orthorhombic Co$_{3}$Pd$_{2}$Ni [Imma, no. 74] | PET-OMat-S (machine-learned potential) (remark: doubtful: it relaxed to a cell whose proportions differ from the given one's by over 8%; without LO-TO splitting) | top optical phonon 246 cm-1
orthorhombic copper aluminum telluride (CuAlTe$_{2}$) [Pmn2$_{1}$, no. 31] | SevenNet-0 (machine-learned potential) (remark: without LO-TO splitting) | top optical phonon 326 cm-1
triclinic C$_{9}$H$_{8}$BrNO$_{2}$ [P-1, no. 2], under 2 GPa pressure | HSE06+D3 | volume 9.4 Å³/atom; vs experiment: C9H8BrNO2 (P-1) at ambient pressure: volume = 11.08 Å³/atom (296 K, diffraction)
cubic PbHg$_{3}$Te$_{4}$ [P-43m, no. 215] | MACE-MPA-0 (machine-learned potential) (remark: without LO-TO splitting) | top optical phonon 101 cm-1
rhombohedral Ag$_{7}$Cu [R-3m, no. 166], (0001) biaxial strain, ε$_{∥}$ = -3%, ε$_{⊥}$ = 0 | DFT-r2SCAN (remark: doubtful) | energy relative to the unstrained cell 26.49 meV/atom
tetragonal Lu$_{2}$CuO$_{4}$ [I4/mmm, no. 139] | DFT-PBEsol | density 9.734 g/cm³ | mean distance to the nearest neighbour 2.068 Å | lattice constant a 3.791 Å | lattice constant c 11.34 Å | mean distance from the Lu site to its 4 nearest neighbours 2.197 Å
tetragonal UPTe [P4/nmm, no. 129] | PBEsol+U | net moment 0.70 μB/atom; vs experiment: UPTe (I4/mmm): saturation moment per atom = 0.4567 μB (5 K, spontaneous moment from easy-axis magnetisation)
Sc4PtAu2Ga [R-3m], on the lattice of Sc4PtCu2Ga | PET-OMat-S (machine-learned potential) | shear modulus (Hill average) 39.99 GPa | Young's modulus (Hill average) 109.6 GPa | elastic constant C11 208.6 GPa | elastic constant C12 120.7 GPa | elastic constant C13 96.50 GPa | elastic constant C33 222.1 GPa
monoclinic C$_{6}$H$_{3}$F$_{3}$ [C2/c, no. 15] | r2SCAN+D4 | volume 10.8 Å³/atom; vs experiment: volume = 11.65 Å³/atom (233 K, diffraction)
monoclinic SnPTe$_{3}$ [P2$_{1}$/m, no. 11], constrained to the SnAsTe$_{3}$ lattice | rev-vdW-DF2 | calculated band gap 0.00 eV
cubic BaCrF$_{6}$ [Fm-3m, no. 225], 120-degree spiral spin configuration | DFT-PBEsol | net moment 0.00 μB/atom
hexagonal tungsten disulphide (WS$_{2}$) [P-6m2, no. 187], under 4.5 GPa pressure | rVV10 | mean electron mass 0.55 m_e
rhombohedral MgTa$_{2}$Pt$_{4}$Zn [R-3m, no. 166] | optB88-vdW | volume 16.3 Å³/atom
monoclinic AgNCO [Pm, no. 6], 0% unlike-species pairs, Pm ordering | r2SCAN+D3(BJ) | density of states within about 0.4 eV of the Fermi level 0.107 states/eV per atom | energy relative to the P21/m order 249.3 meV/atom
rhombohedral Ge$_{3}$Si$_{3}$C$_{8}$ [R3m, no. 160] | DFT-PBEsol | calculated smallest direct gap 0.458 eV
monoclinic TiSnS$_{2}$Se$_{2}$ [Cm, no. 8] | r2SCAN-L | density of states within about 0.2 eV of the Fermi level 0.216 states/eV per atom